Calculated properties

| Formula | Space group | Case | Method | Remark | Result | experiment |
|---|---|---|---|---|---|---|
| CuIn2AsSe2 | #119 | Br(Se) center, 1 in 10 | r2SCAN+SOC | - | substitution energy E_sub 0.74 eV | - |
| BeHgS2(100) surface | #31 | 5.5 Å film | DFT-LDA | doubtful: it includes the strain energy of another functional's geometry | surface energy per unit area 0.61 J/m² | - |
| TaNb2MoCo12 | #107 | neutral Mo(Co) center (site 3 of 4), 32-atom cell | DFT (PBEsol) | - | DOS near E_F (about ±0.4 eV) 0.971 states/eV per atom | - |
| Nb6ZrV2Cr3 | Cmmm | - | MACE-MPA-0 (machine-learned potential) | - | bulk modulus B_0 165 GPa | - |
| FeCo5Zn2(100) surface | #139 | 7.9 Å film | DFT (PBEsol) | - | average distance from each atom to its closest neighbor 2.360 angstrom; separation of the film's two opposite outermost atomic planes 6.284 angstrom; shortest interatomic distance 2.294 angstrom | - |
| La3Mn2Sb3O14 | #166 | Al(Mn) center (8-fold site), 1 in 4 | DFT (r2SCAN) | - | lattice parameter a 7.583 angstrom; c 17.73 angstrom; average nearest-neighbor distance at the 2-coordinate dopant site 1.731 angstrom; relative variation of the volume per atom 0.209 % | - |
| Sn3Ge13 | #8 | Tl(Sn) center (site 3 of 3), 1 in 6 | DFT (r2SCAN) | - | lattice parameter a 14.36 angstrom; lattice parameter b 8.247 angstrom; c 7.207 angstrom; average nearest-neighbor distance at the 4-coordinate dopant site 2.634 angstrom; relative variation of the volume per atom 0.347 % | - |
| LaPd6Bi | #123 | Li(Pd) center (next to 4 La and 8 Pd), 1 in 24 | DFT (PBEsol) | - | DOS near E_F (about ±0.4 eV) 0.346 states/eV per atom | - |
| NiVO4 | C2/m | (001) surface, 12.0 Å film | DFT (PBEsol) | - | DOS near E_F (about ±0.2 eV) 0.290 states/eV per atom; spin polarisation of the electronic states near the Fermi level -8.68 %; largest atomic spin magnetic moment 0.844 μ_B | - |
| FeRh2S4 | I41/amd | neutral C interstitial, 28-atom cell | r2SCAN+SOC | - | DOS near E_F (about ±0.4 eV) 0.548 states/eV per atom | - |
| MgPd2(001) surface | #62 | 16.2 Å film | MGGAC | - | DOS near E_F (about ±0.2 eV) 0.335 states/eV per atom | - |
| MgGa2Al2(100) surface | #139 | 8.2 Å film | DFT (r2SCAN) | doubtful | DOS near E_F (about ±0.2 eV) 0.328 states/eV per atom | - |
| TiNiGeSi | Pmn21 | (100) surface, 5.8 Å film | DFT-LDA | - | electron work function 4.68 eV | - |
| TiNb2C2 | #15 | Ag(Ti) center, 1 in 6 | vdW-DF | doubtful: it includes the strain energy of another functional's geometry | substitution energy E_sub 4.11 eV | - |
| Mn2Fe3Al4 | #164 | - | DFT (PBEsol) | - | formation energy from the elements -0.22 eV/atom | - |
| Pt4Ag | #12 | - | DFT (PBEsol) | - | formation energy from the elements 0.02 eV/atom | - |
| Pu4SO3F4 | I-42m | - | DFT (PBEsol) | - | total magnetic moment per atom 1.67 μ_B/atom | - |
| CdMgZnS3 | #6 | - | B3PW91 | doubtful: it includes the strain energy of another functional's geometry | enthalpy of mixing ΔH_mix from the R3m end members CdZn2S3 and CdMg2S3 3.466 meV atom⁻¹ | - |
| ZrVNi | #38 | neutral Vac(Ni) center (next to 2 Ni, 4 V and 6 Zr), 36-atom cell | DFT (PBEsol) | - | DOS near E_F (about ±0.4 eV) 1.229 states/eV per atom | - |
| Ta2VO6 | #136 | Cu(V) center, 1 in 4 | DFT (r2SCAN) | not the ground state | lattice parameter a 4.757 angstrom; c 9.132 angstrom; average nearest-neighbor distance at the 6-coordinate dopant site 2.161 angstrom; relative variation of the volume per atom -0.388 % | - |
| Cs2NbBr2I4 | #12 | - | TASK | - | DOS near E_F (about ±0.2 eV) 0.702 states/eV per atom | - |
| BiInO3 | Pnma | - | DFT (r2SCAN) | - | volume per atom 13.8 Å3/atom | volume = 13.99 Å³/atom (diffraction) |
| IrPdSi2(001) surface | #11 | 12.1 Å film | DFT (r2SCAN) | - | average distance from each atom to its closest neighbor 2.393 angstrom; separation of the film's two opposite outermost atomic planes 10.69 angstrom; shortest interatomic distance 2.351 angstrom | - |
| NbMoS2Se2 | - | As substituting for S (next to 1 Mo and 2 Nb) in a sheet, 1 in 12 | hybrid DFT (HSE06) | doubtful: it includes the strain energy of another functional's geometry | substitution energy E_sub 2.16 eV | - |